DFT results

Compound & Space group & System & Theory & Result & experiment \\
\hline
VTa$_{4}$NbC$_{6}$ & No. 156 & Ti atom occupying a vanadium lattice site (Ti$_{\mathrm{V}}$), 1/4 substitution & AM05 & density of states within about 0.4 eV of the Fermi level 0.343 states/eV per atom & - \\
UPd2Si2 & Fmmm & - & HSE06 & density of states within about 0.4 eV of the Fermi level 0.429 states/eV per atom; largest spin moment on one atom 1.973 μB & UPd2Si2 (I4/mmm): ordered moment 2.2 μB (for U, give or take 0.1, at 5 K, by neutron diffraction, on a single crystal) \\
La2CoZnBi & P4/mmm & Au substituting for Zn, 1 in 6 & GGA-PBEsol & density of states within about 0.4 eV of the Fermi level 0.451 states/eV per atom & - \\
Ti$_{5}$Nb$_{3}$C$_{4}$ & No. 8 & - & GGA-PBEsol & density of states within about 0.4 eV of the Fermi level 0.657 states/eV per atom & - \\
Y$_{2}$IrSi$_{2}$ & No. 12 & Ag atom occupying an Ir lattice site (AgIr), 1/6 substitution & GGA-PBEsol & density of states within about 0.4 eV of the Fermi level 0.604 states/eV per atom & - \\
TaV$_{2}$Co$_{5}$ & No. 65 & - & r²SCAN & density of states within about 0.4 eV of the Fermi level 1.030 states/eV per atom & - \\
Rh6CuNiAl4 & I4/mmm & - & GGA-PBEsol & density of states within about 0.4 eV of the Fermi level 0.698 states/eV per atom; spin polarisation near the Fermi level -23.39 %; largest spin moment on one atom 0.804 μB; energy of mixing from Rh3CuAl2 and Rh3NiAl2 in the P4/mmm structure -0.366 meV/atom & - \\
ordered TiP$_{0.5}$Sb$_{0.5}$ & No. 194 & - & LDA & density of states within about 0.4 eV of the Fermi level 0.484 states/eV per atom & - \\
L12 ZrAl3 & Pm-3m & V substituting for Zr, 1 in 8 & r2SCAN+SOC & density of states within about 0.4 eV of the Fermi level 0.452 states/eV per atom & - \\
ThSi2-type YSi$_{2}$ & No. 141 & Hf atom occupying an Y lattice site (HfY), 1/10 substitution & MS1 & density of states within about 0.4 eV of the Fermi level 0.368 states/eV per atom & - \\
Y$_{6}$SiS$_{5}$ & No. 12 & - & r²SCAN & density of states within about 0.4 eV of the Fermi level 0.363 states/eV per atom & - \\
ordered NbMnNiAl$_{0.25}$Ga$_{0.75}$ & No. 215 & - & LDA & density of states within about 0.4 eV of the Fermi level 0.848 states/eV per atom; energy of mixing from NbMnNiAl and NbMnNiGa in the F-43m structure -0.067 meV/atom & - \\
BaPd2Al5 & Immm & neutral Ba vacancy, 32-atom cell & HSE06 & density of states within about 0.4 eV of the Fermi level 0.323 states/eV per atom & - \\
hP12-WB2 & P63/mmc & - & optPBE-vdW & density of states within about 0.4 eV of the Fermi level 0.272 states/eV per atom & - \\
Si$_{2}$CGe & No. 6 & neutral vacant Si site (VSi) (site 8 of 8), periodic cell with 32 atoms & HSE06 & density of states within about 0.4 eV of the Fermi level 0.120 states/eV per atom & - \\
V3Cr5 & Cmmm & neutral V-on-Cr antisite (site 3 of 3), 32-atom cell & HSE12s & density of states within about 0.4 eV of the Fermi level 0.653 states/eV per atom & - \\